Computed values

1. magnetite (iron(II,III) oxide) [#227]: r2SCAN+U (remark: with HSE06's ε∞) maximum phonon frequency at Γ with the non-analytical term correction 688 cm^-1
2. C15 ZrFe2: revPBE formation enthalpy -0.3 eV per atom [experiment: formation enthalpy = -75 kJ/mol]
3. NaAlGe [#129]: PBEsol lattice constant a 4.141 Å, cell length c 7.359 Å [experiment: a = 4.164, c = 7.427 Å (diffraction)]
4. layered lithium cobalt oxide: r2SCAN+D4, Reuss's bound, as under hydrostatic pressure bulk modulus 161 GPa [experiment: bulk modulus = 149 GPa]
5. cotunnite-type SrH2 [Pnma]: optB86b-vdW formation enthalpy -0.6 eV per atom [experiment: formation enthalpy = -180.3 kJ/mol (298 K)]
6. cesium triborate [#19]: PBE0 formation enthalpy -2.5 eV per atom
7. cubic chromium nitride: RPBE formation enthalpy -0.3 eV per atom [experiment: formation enthalpy = -120 kJ/mol]
8. RuIn3 [P42/mnm]: r2SCANh calculated energy band gap 0.7 eV
9. antifluorite magnesium germanide: HSE06 bulk modulus 54 GPa [experiment: bulk modulus = 54.6 GPa (single crystal, from measured single-crystal elastic constants)]
10. yttrium gallium garnet [#230]: revPBE longitudinal velocity of sound 6.70 km s⁻¹, shear-wave speed 3.74 km s⁻¹, Debye temperature 539 K [experiment: Debye temperature = 584 K (garnet, single crystal, from elastic constants, from measured elastic constants, Brillouin scattering)]
11. cubic perovskite strontium titanate: revPBE+D3 electronic part of the relative permittivity (εel) 6.21 [experiment: electronic permittivity = 5.1 (cubic perovskite, single crystal, ellipsometry)]
12. zinc-blende boron phosphide: revPBE longitudinal velocity of sound 11.3 km s⁻¹, shear-wave speed 7.39 km s⁻¹, Debye temperature 1053 K [experiment: Debye temperature = 975 K (adamantine, single crystal)]
13. rock-salt lithium bromide [#225], on the r2SCAN structure: LC-ωPBE calculated minimum direct energy gap 11.27 eV [experiment: band gap = 7.95 eV (NaCl structure)]
14. α-thorium dicarbide [#15]: B3LYP volume per atom 16 A^3/atom [experiment: volume = 14.69 Å³/atom (diffraction)]
15. vuorelainenite (MnV2O4): PBE+U spin moment per Mn atom 4.06 μB, spin moment per V atom 1.52 μB [experiment: ordered moment = 4.2 μB (for Mn, roughly, at 5 K, by neutron diffraction, on a powder), ordered moment = 1.3 μB (for V, roughly, at 5 K, by neutron diffraction, on a powder)]
16. corundum-type rhodium(III) oxide: SCAN formation enthalpy -1.0 eV per atom [experiment: Rh2O3 (phase not stated): formation enthalpy = -383 kJ/mol (298 K)]